| crystal | space group | case | experimental value | theory | remark | result |
|---|---|---|---|---|---|---|
| CdMgTe$_{3}$Zn | P6$_{3}$mc, #186 | - | - | HSE06 | - | computed smallest valence-to-conduction band gap at the same k-point 1.886 eV; hole conductivity effective mass (directional harmonic mean) 0.340 m_e |
| CaOS | Imm2, #44 | - | - | evGW0@r²SCAN | - | computed smallest valence-to-conduction band gap at the same k-point 4.402 eV |
| Cd$_{2}$SSe | - | 2D sheet | - | r2SCAN | - | computed smallest valence-to-conduction band gap at the same k-point 2.246 eV |
| chalcopyrite CuAlSe2 | I-42d | - | band gap 2.71 eV (chalcopyrite) | r2SCAN | - | computed smallest valence-to-conduction band gap at the same k-point 1.519 eV |
| ClCs$_{2}$F$_{3}$Pd | Amm2, #38 | - | - | r2SCAN | - | computed smallest valence-to-conduction band gap at the same k-point 2.150 eV |
| 2H-GaSb | - | - | GaSb (P63mc): band gap 0.84 eV (nanostructure, monochromated valence EELS onset) | PBEsol | doubtful: the gap is so narrow that the bands may be crossed or inverted | computed smallest valence-to-conduction band gap at the same k-point 0.020 eV |
| C$_{14}$H$_{10}$P$_{4}$ | P$\bar{1}$, #2 | - | - | revPBE0 | - | computed smallest valence-to-conduction band gap at the same k-point 3.613 eV |
| CaO$_{4}$Y$_{2}$ | Fd$\bar{3}$m, #227 | - | - | HSE06 | - | computed smallest valence-to-conduction band gap at the same k-point 5.931 eV; Voigt–Reuss–Hill shear modulus 51.90 GPa; Hill Young's modulus E$_{H}$ 136.1 GPa; elastic modulus C$_{11}$ 169.7 GPa; elastic modulus C$_{12}$ 95.56 GPa; elastic modulus C$_{44}$ 65.00 GPa |
| Ga$_{2}$Se$_{2}$Te | P1, #1 | - | - | PBEsol+D3(BJ) | - | computed smallest valence-to-conduction band gap at the same k-point 1.074 eV |
| Ge3SSe5 | P31m | - | - | HSE06+D3(BJ) | - | computed smallest valence-to-conduction band gap at the same k-point 1.055 eV |
| C6H7N3O3 | P21/c | -0.8% biaxial strain in the (001) plane | - | HSE06+D3(BJ) | - | computed smallest valence-to-conduction band gap at the same k-point 4.167 eV |
| LaO$_{2}$ScSe | Cmcm, #63 | uniaxial [100] strain of +3.6%, laterally clamped | - | HSE06 | - | computed smallest valence-to-conduction band gap at the same k-point 3.021 eV; total energy per atom referenced to zero strain 11.41 meV per atom; uniaxial stress σ (positive in tension) 5.731 GPa |